compound & symmetry & case & theory & remark & mean atomic volume [Å³ per atom] & experiment \\
\hline
ZrNbO4 & P4/mmm & - & PBE+D3(BJ)-ATM & - & 11 & - \\
SnSi₂ & I4/mmm, No. 139 & - & PET-OMAD-S (machine-learned potential) & - & 19 & - \\
BiRuFe2O6 & R3 & at 5 GPa & DFT-PBE & not the ground state & 12 & - \\
aluminum & I4̄3d, No. 220 & - & DFT-PBEsol & - & 17 & Al (Fm-3m): volume 16.41 Å³/atom (diffraction) \\
Re3NbS5Se3 & P3m1 & - & optB88-vdW & - & 20 & - \\
B₂NAs & Pm, No. 6 & - & GFN1-xTB (tight binding) & - & 10 & - \\
silica & Fddd, No. 70 & - & DFT-PBEsol & - & 14 & SiO2 (P3121): volume 12.58 Å³/atom (diffraction) \\
CdSn₄S₅ & I4/mmm, No. 139 & - & DFT-PBEsol & - & 23 & - \\
Sr₃Zr₂SnO₉ & P4/mmm, No. 123 & - & DFT-PBEsol & - & 14 & - \\
β′-AgZn & - & - & DFT-PBE & - & 16 & volume 15.72 Å³/atom (diffraction) \\
NaZnHCl₂ & Pmmm, No. 47 & P = 10 GPa & PET-OMat-S (machine-learned potential) & - & 15 & - \\
benitoite-type BaTiSi₃O₉ & - & - & rigid-ion Morse (force field) & - & 14 & volume 13.31 Å³/atom (diffraction) \\
BeAu₂SiC₂ & P6̄m2, No. 187 & - & r2SCAN+rVV10 & - & 13 & - \\
TaTiPd₂Si₄ & Pm, No. 6 & P = 5 GPa & MACE-MPA-0 (machine-learned potential) & - & 14 & - \\
CsBiO3 & Pm-3m & - & PET-OMAD-S (machine-learned potential) & - & 16 & - \\
Ga3AlP4 & P-4m2 & - & WC & - & 21 & - \\
HfMoN₂ & P3̄m1, No. 164 & - & DFT (LDA) & - & 11 & - \\
NaAuO2 & P-3m1 & - & DFT-PBEsol & - & 13 & - \\
indium monotelluride & P6̄m2, No. 187 & - & PBE+D4 & - & 35 & InTe (Fm-3m): volume 29.22 Å³/atom (diffraction) \\
BaScBO₃F₂ & P6̄2c, No. 190 & - & DFT-PBEsol & - & 13 & - \\
ScNaSn & F-43m & - & PET-MAD-S 1.6 (machine-learned potential) & - & 26 & - \\
Cu3Se2 & P-421m & +2% biaxial strain in the (001) plane & PET-MAD-S 1.6 (machine-learned potential) & - & 18 & unstrained Cu3Se2 (P-421m): volume 17.54 Å³/atom (diffraction) \\
TaMoS₄ & Cm, No. 8 & -0.75% (100) biaxial strain & DFT (LDA) & - & 17 & - \\
Sr₂HfZrO₆ & P4/mcc, No. 124 & +1.5% (001) biaxial strain & DFT-PBE & - & 14 & - \\
Ga3AlN2As2 & P-4m2 & - & SevenNet-l3i5 (machine-learned potential) & doubtful: it relaxed to a cell whose proportions differ from the given one's by over 8% & 16 & - \\
CdZnTe₂ & P3m1, No. 156 & - & bond-order (force field) & - & 31 & - \\
In₅AlN₆ & P3m1, No. 156 & - & PBEsol+D3(BJ) & - & 15 & - \\
TiNbN₂ & P4/mmm, No. 123 & uniaxial strain ∥ [110]: +0.5% & DFT-PBE & - & 10 & - \\
anatase TiO2 & I41/amd & +3% biaxial strain in the (001) plane & DFT-PBE & - & 12 & unstrained TiO2 (I41/amd): volume 11.37 Å³/atom (298 K, diffraction) \\
Sr₂TiIrO₆ & P4/mbm, No. 127 & - & DFT-PBE & - & 12 & - \\
ZB indium arsenide & - & -2% (001) biaxial strain & SevenNet-l3i5+D3(BJ) (machine-learned potential) & - & 28 & unstrained InAs (F-43m): volume 27.79 Å³/atom (diffraction) \\
Pb₅Ge₃Si₂ & Cm, No. 8 & - & PET-MAD-S 1.6 (machine-learned potential) & - & 31 & - \\